First-principles data

Crystal, Space group, Method, Remark, Result, experimental value
ScFeGe, P-62m, r2SCAN, -, largest atomic moment 2.79 μB; magnetisation 0.00 T; size of the spin polarisation at Fermi level 0.00 %; lead of parallel spins over the best other order -9 meV per magnetic atom, "ordered moment 0.53 μB (hexagonal Fe2P-type, single crystal, for Fe, 4 K, single-crystal neutron diffraction)"
Fe₄DySi₂, "Pnnm, #58", r2SCAN, 4f moments left out, largest atomic moment 2.57 μB; magnetisation 1.08 T; size of the spin polarisation at Fermi level 26 %; lead of parallel spins over the best other order 5 meV per magnetic atom, -
Ti2VO5, Cm, r²SCAN+U, -, largest atomic moment 1.73 μB; magnetisation 0.25 T, -
Fe₆GeB₂, "Immm, #71", r2SCAN, -, largest atomic moment 2.64 μB; magnetisation 1.78 T; size of the spin polarisation at Fermi level 42 %; lead of parallel spins over the best other order 85 meV per magnetic atom, -
GeMoO₄, "I4₁md, #109", r²SCAN0, -, largest atomic moment 1.08 μB; magnetisation 0.38 T; lead of parallel spins over the best other order 3 meV per magnetic atom, -
W₃CuY₄Sr₈O₂₄, "I4/mmm, #139", r²SCAN+U+rVV10, -, largest atomic moment 0.71 μB; magnetisation 0.00 T; lead of parallel spins over the best other order -8 meV per magnetic atom, -
CoNbAs, "Pnma, #62", r²SCAN+rVV10, -, largest atomic moment 0.83 μB; magnetisation 0.23 T; size of the spin polarisation at Fermi level 6 %; lead of parallel spins over the best other order 23 meV per magnetic atom, -
SnVNb₂H, "Ama2, #40", r2SCAN, -, largest atomic moment 0.70 μB; magnetisation 0.00 T; size of the spin polarisation at Fermi level 0.00 %; lead of parallel spins over the best other order -14 meV per magnetic atom, -
MnCa₂O₄, "I4/mmm, #139", r2SCAN, -, largest atomic moment 2.36 μB; magnetisation 0.00 T; lead of parallel spins over the best other order -87 meV per magnetic atom, "ordered moment 2 μB (tetragonal, for Mn, 4.2 K)"
MnLi₂GeO₄, "Pmn2₁, #31", r²SCAN+U, -, largest atomic moment 4.07 μB; magnetisation 0.00 T; lead of parallel spins over the best other order -4 meV per magnetic atom, -
NaFe3O5, Pnnm, r²SCAN+U, -, largest atomic moment 3.94 μB; magnetisation 0.00 T; lead of parallel spins over the best other order -188 meV per magnetic atom, -
Co₂SrF₆, "P3̄1m, #162", r²SCAN+U, the magnetic order is undecided, largest atomic moment 2.65 μB; magnetisation 0.54 T; lead of parallel spins over the best other order 0.0 meV per magnetic atom, -
Al₂Ti₆N, "I4/mmm, #139", r2SCAN, the magnetic order is undecided, largest atomic moment 0.10 μB; magnetisation 0.06 T; size of the spin polarisation at Fermi level 48 %; lead of parallel spins over the best other order 0.0 meV per magnetic atom, -
ScNi₄Cu₃O₁₂, "Im3̄, #204", r2SCAN, -, largest atomic moment 0.87 μB; magnetisation 0.26 T; size of the spin polarisation at Fermi level 100 %; lead of parallel spins over the best other order 18 meV per magnetic atom, -
Ga₄Mn₃, "C2/m, #12", r2SCAN, the magnetic order is undecided, largest atomic moment 3.47 μB; magnetisation 0.00 T; size of the spin polarisation at Fermi level 0.00 %, -
ZnCo₄Si₃, "R3, #146", r2SCAN, -, largest atomic moment 0.69 μB; magnetisation 0.29 T; size of the spin polarisation at Fermi level 44 %; lead of parallel spins over the best other order 27 meV per magnetic atom, -
orthorhombic MnBiO₃, -, r2SCAN, -, largest atomic moment 3.43 μB; magnetisation 0.79 T; size of the spin polarisation at Fermi level 100 %; lead of parallel spins over the best other order 26 meV per magnetic atom, "MnBiO3 (monoclinic perovskite, C2): ordered moment 3.2 μB (for Mn, 20 K, neutron powder diffraction); MnBiO3 (monoclinic perovskite, C2/c): saturation moment per atom 0.72 μB"
Ca2Fe7O11, C2/m, HSE06, -, largest atomic moment 3.91 μB; magnetisation 0.00 T; lead of parallel spins over the best other order -83 meV per magnetic atom, -
Mn2Co5SiB2, P4/mbm, r2SCAN, -, largest atomic moment 3.39 μB; magnetisation 1.14 T; size of the spin polarisation at Fermi level 26 %; lead of parallel spins over the best other order 50 meV per magnetic atom, -
FeO₂H₂, "P3̄m1, #164", r²SCAN+U+rVV10, -, largest atomic moment 3.52 μB; magnetisation 0.00 T; lead of parallel spins over the best other order -0.9 meV per magnetic atom, "ordered moment 3.5 μB (for Fe, 10 K, neutron powder diffraction)"
CuY₂Ge₄O₁₂, "P1̄, #2", r²SCAN+U+rVV10, the magnetic order is undecided, largest atomic moment 0.74 μB; magnetisation 0.05 T; lead of parallel spins over the best other order 0.0 meV per magnetic atom, -
CuFe₃, "Pm3̄m, #221", r2SCAN, -, largest atomic moment 2.89 μB; magnetisation 2.06 T; size of the spin polarisation at Fermi level 72 %; lead of parallel spins over the best other order 126 meV per magnetic atom, -
Ni6AlGe, P4/mmm, r2SCAN, -, largest atomic moment 0.33 μB; magnetisation 0.17 T; size of the spin polarisation at Fermi level 73 %; lead of parallel spins over the best other order 12 meV per magnetic atom, -
FeNa₂KO₃, "Pnma, #62", r2SCAN, -, largest atomic moment 3.50 μB; magnetisation 0.00 T; lead of parallel spins over the best other order -231 meV per magnetic atom, -